First-principles data

| compound | symmetry | method | mean atomic volume [Å3/atom] | experimental value |
|---|---|---|---|---|
| Ir$_{2}$In$_{5}$ | C2/c, no. 15 | r2SCAN meta-GGA | 21 | - |
| BaInCrF$_{6}$ | P3m1, no. 156 | r2SCAN+U | 15 | - |
| C$_{34}$H$_{32}$N$_{2}$S$_{2}$ | P-1, no. 2 | r2SCAN+rVV10 | 9 | - |
| TlSrUCl$_{6}$ | P-31c, no. 163 | r2SCAN+U | 35 | - |
| C$_{4}$H$_{8}$MoNO$_{3}$S$_{2}$ | P2$_{1}$, no. 4 | r2SCAN+rVV10 | 11 | - |
| Li$_{2}$MgI$_{2}$Br$_{2}$ | Cmmm, no. 65 | r2SCAN+rVV10 | 27 | - |
| DyPdGa$_{2}$ | Cmcm, no. 63 | r2SCAN meta-GGA | 18 | - |
| CaYPt$_{4}$Sn$_{2}$ | P-6m2, no. 187 | r2SCAN meta-GGA | 20 | - |
| Rb$_{4}$PbCu$_{3}$F$_{12}$ | Im-3m, no. 229 | r2SCAN+U | 15 | - |
| TiCrMn2 | P4/mmm | r2SCAN meta-GGA | 14 | - |
| Rh$_{3}$GaAl$_{2}$ | P4/mmm, no. 123 | r2SCAN meta-GGA | 13 | - |
| VFe$_{3}$Pt$_{4}$ | Pmma, no. 51 | r2SCAN meta-GGA | 14 | - |
| CrTiVTe$_{4}$ | Cm, no. 8 | r2SCAN meta-GGA | 25 | - |
| Ti5Ta2Pd | Fmm2 | r2SCAN meta-GGA | 17 | - |
| CsLiPb$_{2}$Cl$_{6}$ | P1, no. 1 | r2SCAN+rVV10 | 31 | - |
| GaIrSe3 | Pnma | r2SCAN meta-GGA | 25 | - |
| Mg4Pd5Sn4 | R3m | r2SCAN meta-GGA | 20 | - |
| C$_{2}$H$_{6}$BaN$_{4}$O$_{5}$ | P2$_{1}$/c, no. 14 | r2SCAN+rVV10 | 10 | volume 10.72 Å³/atom (200 K, diffraction) |
| NaMoH$_{2}$F$_{8}$ | Cccm, no. 66 | r2SCAN+U | 13 | - |
| Fe$_{2}$CoSi | P4mm, no. 99 | r2SCAN meta-GGA | 11 | - |
| Na$_{2}$Ru(NO)(NO$_{2}$)$_{4}$(OH)·2H$_{2}$O | C2/m, no. 12 | r2SCAN meta-GGA | 12 | - |
| RhPd$_{8}$Zn$_{2}$ | C2/m, no. 12 | r2SCAN meta-GGA | 15 | - |
| BaLaGe | Cmcm, no. 63 | r2SCAN meta-GGA | 37 | - |
| K$_{2}$LiCdBr$_{5}$ | Cmc2$_{1}$, no. 36 | r2SCAN+rVV10 | 29 | - |
| AgSbTe | C2/m | r2SCAN+rVV10 | 28 | - |
| kozyrevskite (Cu$_{4}$O(AsO$_{4}$)$_{2}$) | - | r2SCAN meta-GGA | 12 | volume 12.16 Å³/atom (diffraction) |
| Sr$_{3}$Sn$_{4}$ | Immm, no. 71 | r2SCAN meta-GGA | 34 | - |
| monoclinic YCsP4O12 | P2_1/c | r2SCAN meta-GGA | 14 | - |
| Zr$_{5}$Si$_{2}$Sb$_{2}$ | Cmce, no. 64 | r2SCAN meta-GGA | 21 | - |
| La$_{2}$RhAu$_{3}$Ga$_{4}$ | P-4m2, no. 115 | r2SCAN meta-GGA | 20 | - |
| Rb$_{5}$LiNiSi$_{2}$O$_{8}$ | C2/c, no. 15 | r2SCAN+U | 18 | volume 17.51 Å³/atom (diffraction) |
| C10H14O3S2 | P21 | r2SCAN+rVV10 | 9 | - |